First-principles data

DFT-PBE run on GaAlAsSb [R3m], -1% biaxial strain in the (10-10) plane (remark: without LO-TO splitting) finished: highest-frequency Γ mode without LO–TO splitting = 320 cm^-1
DFT (LDA) run on orthorhombic SiSe2 [Ibam, orthorhombic], under biaxial strain of -1.5% in the (100) plane (remark: doubtful: it relaxed to a cell whose proportions differ from the given one's by over 8%; without LO-TO splitting) finished: highest-frequency Γ mode without LO–TO splitting = 511 cm^-1; vs lab value: unstrained SiSe2 (bulk chain structure of edge-sharing tetrahedra, Ibam): highest zone-centre phonon 515 cm⁻¹ (Raman)
MACE-MPA-0 (machine-learned potential) run on CoNiAl4 [P4/nmm, tetragonal] (remark: without LO-TO splitting) finished: highest-frequency Γ mode without LO–TO splitting = 303 cm^-1
PET-OMat-S (machine-learned potential) run on ordered In0.5Ga0.5P0.5Sb0.5 [P3m1, trigonal], biaxially strained by +2.4% in the (0001) plane, cell otherwise fixed (remark: without LO-TO splitting) finished: highest-frequency Γ mode without LO–TO splitting = 297 cm^-1
DFT-PBEsol run on AlB2 [P6/mmm, hexagonal], under biaxial strain of -3% in the (0001) plane (remark: without LO-TO splitting) finished: highest-frequency Γ mode without LO–TO splitting = 1111 cm^-1; vs lab value: unstrained AlB2 (hexagonal AlB2-type, P6/mmm): highest zone-centre phonon 980 cm⁻¹ (Raman scattering)
PET-MAD-S 1.6+D3(BJ) (machine-learned potential) run on wurtzite CdTe [P63mc, hexagonal] (remark: without LO-TO splitting) finished: highest-frequency Γ mode without LO–TO splitting = 147 cm^-1; vs lab value: CdTe (F-43m): highest zone-centre phonon 141 cm⁻¹ (Raman scattering)
DFT-PBE run on SiSeH2 [P4/mmm, tetragonal], keeping the SiTeH2 lattice (remark: without LO-TO splitting) finished: highest-frequency Γ mode without LO–TO splitting = 1274 cm^-1
Stillinger-Weber (force field) run on ordered Hg0.25Zn0.75S [Pm, monoclinic], under biaxial strain of +1% in the (010) plane (remark: without LO-TO splitting) finished: highest-frequency Γ mode without LO–TO splitting = 458 cm^-1